Calculated properties

1. Ga2InB2P5 [Cm]: DFT-PBEsol ρ_calc 4.188 g/cm³, avg. NN distance rNN 2.129 Å, unit-cell edge length a 19.23 Å, length of lattice vector b 3.592 Å, unit-cell edge length c 5.133 Å, cell angle beta (conventional cell) 105.5 deg
2. Co4N [Pm-3m]: mBEEF E_form 0.1 eV atom⁻¹
3. Mg3Mn3Se4Te2 [P3m1], under biaxial strain of +2% in the (0001) plane: DFT (LDA) (remark: not the ground state) net magnetization 1.2 μ_B/atom
4. GeO2 [I4_1/amd]: r²SCAN+D3(BJ) volume 10 A^3/atom [measured: GeO2 (P42/mnm): volume 9.20 Å³/atom (diffraction)]
5. Rh3Pd [I4/mmm]: DFT-r2SCAN volume 14 A^3/atom
6. V2AuC [R-3m]: r²SCAN+SOC volume 12 A^3/atom
7. Hf3Se4Te2 [P3m1]: r²SCAN+rVV10 (remark: doubtful: it includes the strain energy of another functional's geometry) E_form -1.4 eV atom⁻¹
8. GaSF [R3m]: BEEF-vdW lowest Γ-point phonon frequency excluding acoustic modes (imaginary reported as negative) 95.95 1/cm
9. Ge3S5Se [Cm]: optB88-vdW lowest Γ-point phonon frequency excluding acoustic modes (imaginary reported as negative) 63.16 1/cm
10. Au3Al [Immm]: OFR2 density of states within about 0.2 eV of the Fermi energy 0.222 states/eV per atom, mean Fermi velocity ⟨vF⟩ 9.804 10⁵ m/s
11. 3R-CuAlO2, [0001] axis strained by +2%, remaining dimensions unchanged: DFT-r2SCAN avg. NN distance rNN 1.905 Å, shortest Cu–neighbor distance in the first coordination shell 1.903 Å, first-shell Cu bond distance (max.) 1.903 Å
12. Hg2AsI2 [P-1]: DFT (LDA) E_form -0.4 eV atom⁻¹
13. cubic perovskite SrFeO3 [Pm-3m], +1.5% [001] uniaxial strain: DFT-HSE06 calculated energy gap 0.0 eV [measured: SrFeO3 (Pm-3m): band gap 0.0 eV (film, ellipsometry)]
14. HfTiWPd [P4mm], constrained to the HfTiNbPd lattice: DFT-PBEsol calculated energy gap 0.0 eV
15. In3Ga2AsBi4 [Imm2]: DFT-r2SCAN volume 34 A^3/atom
16. MgRh2Si [Fm-3m]: DFT-PBEsol (remark: without LO-TO splitting) top zone-centre optical mode 360 1/cm
17. Ge3Sn6C [R3m]: PET-OMAD-S (machine-learned potential) volume 27 A^3/atom
18. LaO2 [I4_1/amd]: DFT-r2SCAN density of states within about 0.2 eV of the Fermi energy 1.433 states/eV per atom, structural energy difference relative to the Immm form 486.9 meV atom⁻¹
19. Cd3BeSeTe3 [R3m]: DFT-HSE06 calculated energy gap 1.3 eV
20. Ti3Ni2Ga [P4/mmm]: DFT-r2SCAN volume 14 A^3/atom
21. NaFeS2 [C2/m]: DFT-HSE06 (remark: not the ground state; doubtful: it relaxed to a cell whose proportions differ from the given one's by over 8%) E_form -0.3 eV atom⁻¹
22. RhTeS2 [C2/m], under biaxial strain of +1.6% in the (001) plane: DFT-PBEsol lowest Γ-point phonon frequency excluding acoustic modes (imaginary reported as negative) 60.45 1/cm
23. Ti3C2Ge MAX phase, (0001)-plane biaxial strain: +1.6%, cell clamped out of plane: HISS+SOC density of states within about 0.4 eV of the Fermi energy 0.260 states/eV per atom
24. rutile-type RuO2, +0.5% [100] uniaxial strain: DFT-HSE06 calculated energy gap 0.0 eV [measured: unstrained RuO2 (rutile, P42/mnm): band gap 0 eV (metallic, no gap)]
25. CaTlInBr4 [Cm]: DFT-PBEsol electron effective mass 0.52 m_0
26. Ba2MgAu [Amm2]: DFT-PBEsol density of states within about 0.2 eV of the Fermi energy 0.729 states/eV per atom, mean Fermi velocity ⟨vF⟩ 3.513 10⁵ m/s, Voigt–Reuss–Hill shear modulus 8.04 GPa, modulus of elasticity (Hill average) 21.33 GPa, directionally averaged bare plasma frequency 2.833 eV, (ρλ)_avg over directions 26.18 10⁻¹⁶ Ω m²
27. Zr2S3Te [P3m1], on the lattice of Sn2S3Te: DFT (LDA) density of states within about 0.2 eV of the Fermi energy 0.258 states/eV per atom
28. TiZrPtS6 [P3m1]: DFT-PBEsol (remark: doubtful: it includes the strain energy of another functional's geometry) E_form -1.1 eV atom⁻¹
29. γ-Si3N4 [Fd-3m], +1% biaxial strain in the (111) plane: MACE-MPA-0 (machine-learned potential) volume 9 A^3/atom [measured: unstrained Si3N4 (P63/m): volume 10.39 Å³/atom (200 K, diffraction)]
30. CaO3 [Aea2]: DFT-PBEsol lowest Γ-point phonon frequency excluding acoustic modes (imaginary reported as negative) 89.90 1/cm, average high-frequency dielectric constant 3.300, zero-frequency electronic refractive index (directional average) 1.817
31. stannite Cu2CdSiTe4 [I-42m], +3% biaxial strain in the (110) plane: DFT-PBEsol strain energy 14.88 meV atom⁻¹, mean in-plane stress σ∥ (positive = tensile) 2.839 GPa
32. InGa2AsSb2 [I-4m2]: DFT-PBEsol E_form -0.1 eV atom⁻¹